Computed values

wurtzite GaN in P63mc, (10-10) surface, 8.3 Å film; PBEsol; calculated band gap 1.64 eV; vs experiment: bulk GaN (wurtzite, P63mc): band gap 3.44 eV (300 K)
LaTaO4 in Cmc21, (010) surface, 22.5 Å film; PBE; electron affinity 2.78 eV
aluminum monoxycarbide in #187, (11-20) slab, 5.2 Å film; r2SCAN+rVV10; electron affinity 2.87 eV
Al4P2S3 in P-6m2; PBE; a-axis lattice constant 7.533 Å; unit-cell parameter c 3.490 Å; crystal density 2.576 g/cc; average nearest-neighbor distance 2.406 Å; average nearest-neighbor distance around P (CN = 3) 2.511 Å
Al1 Cr1 Mn1 Sb1 in #4; optB88-vdW; net magnetic moment μ 0.80 μB per atom
Cd2 Ni3 Sn2 in #12; PET-OMat-S (machine-learned potential); isotropic shear modulus μ (Hill approximation) 31.18 GPa; E_Hill 83.15 GPa
Na4Au2SbAs in Amm2; PET-OMat-S (machine-learned potential); shear sound speed (polycrystalline) 1.411 km/s; Debye temperature (elastic) 160.7 K
Ni1 Pd1 Si1 in #157, tin-for-silicon substitution (next to 3 Ni and 6 Pd), 1 in 9; PBE (remark: doubtful: it includes the strain energy of another functional's geometry); energy of substitution 1.33 eV
S1 Se1 Zn2 in #160, (11-20) slab, 3.9 Å film; PBEsol; ionization energy 5.94 eV
Al2 Ga1 In1 P4 in #156, (11-20) slab, 9.8 Å film; PBE (remark: doubtful: it includes the strain energy of another functional's geometry); surface energy 0.67 J/m^2
TlInP2 in R3m, (11-20) surface, 8.5 Å film; PBE; electron affinity 4.33 eV
gallium niobate in #119, (1 0 0) slab, 3.8 Å film; HSE06@PBE; calculated lowest direct bandgap 5.898 eV
C3 Ge1 Si4 in #215, neutral germanium antisite on the silicon site, 32-atom cell, from the pure elements; PBEsol (remark: doubtful: it includes the strain energy of another functional's geometry); formation energy 0.73 eV
C2 Ge1 Si2 Sn1 in #119, neutral carbon monovacancy, 30-atom cell; LDA; near-Fermi-level density of states (DOS, window half-width ≈ 0.4 eV) 0.202 states/eV per atom
strontium zirconate in #62, (0 0 1) slab, 11.5 Å film; PBEsol; average nearest-neighbor distance 2.116 Å; film thickness measured between the outermost atomic centers 10.46 Å; minimum atomic pair distance r_min 1.928 Å
Al4 As1 P2 Sb1 in #25; r2SCAN (remark: doubtful: it includes the strain energy of another functional's geometry); formation energy from the elements -0.54 eV/atom
YScN2 in P4/mmm, neutral Sc-on-Y antisite, 32-atom cell, from the pure elements; PBEsol; formation energy -0.52 eV
GaAl3N4 in Pmn21, (100) surface, 4.7 Å film; PBE; ionization energy 5.44 eV
Nb1 O8 Ti2 V1 in #1, zirconium-for-titanium substitution (site 2 of 2), 1 in 6; revPBE (remark: doubtful); total magnetization of the cell 6 Bohr magnetons
Au1 Co1 Si2 in #26, (0 1 0) slab, 12.0 Å film; PBE; near-Fermi-level density of states (DOS, window half-width ≈ 0.2 eV) 0.586 states/eV per atom
1T-platinum ditelluride, (10-10) slab, 7.0 Å film; PBE; workfunction 4.91 eV; vs experiment: PtTe2 (1T, P-3m1): work function 4.65 eV (single crystal, (001) face, ultraviolet photoelectron spectroscopy)
Hf2 K1 La1 O6 in #121, (1 0 0) slab, 11.4 Å film; HSE06; electron affinity 1.59 eV
ZnCdC2O6 in R-3; PBEsol; Γ-point frequency of the computational cell's topmost phonon branch 1395 cm^-1; energy of mixing ΔE_mix (reference states: CdCO3 and ZnCO3, both in space group R-3c) -0.619 meV/atom
Sb4 Se3 Te3 in #12, (0 1 0) slab, 8.3 Å film; PBEsol; average nearest-neighbor distance 2.679 Å; film thickness measured between the outermost atomic centers 8.222 Å; minimum atomic pair distance r_min 2.562 Å
Cd2Zn2Se3S in Fmm2; PET-OMat-S (machine-learned potential); formation energy from the elements -0.67 eV/atom
aluminum antimonide in #216, neutral antimony monovacancy, 32-atom cell; HSE06 (remark: doubtful); total magnetization of the cell 1 Bohr magnetons
Al2 As5 B1 In2 in #8, (0 1 0) slab, 7.9 Å film; PBEsol+D3(BJ); ionization energy 5.18 eV
Al1 As2 Ga1 in #21, neutral interstitial copper atom, 24-atom cell; r2SCAN+D3(BJ); calculated widest band gap in the vicinity of the Fermi level 0.705 eV; calculated HOMO-LUMO gap 0.000 eV
hafnium pentatelluride in #63; LDA; volume per atom 31.7 Å³ per atom; vs experiment: volume 32.95 Å³/atom (diffraction)
La2CuAl7 in P4mm, Ag substituting for Cu, 1 in 4; r2SCAN; a-axis lattice constant 4.327 Å; unit-cell parameter c 10.97 Å; average of the 5 shortest interatomic distances from the doping site 2.593 Å; change in cell volume per atom 0.994 %
Mo1 Se3 Te1 W1 in #12, freestanding sheet, 1 layer; PBE; calculated lowest direct bandgap 1.342 eV
zinc-blende tin carbide, (1 1 0) slab, 3.6 Å film, hydrogen-capped; PBE0@PBE; electron affinity 1.30 eV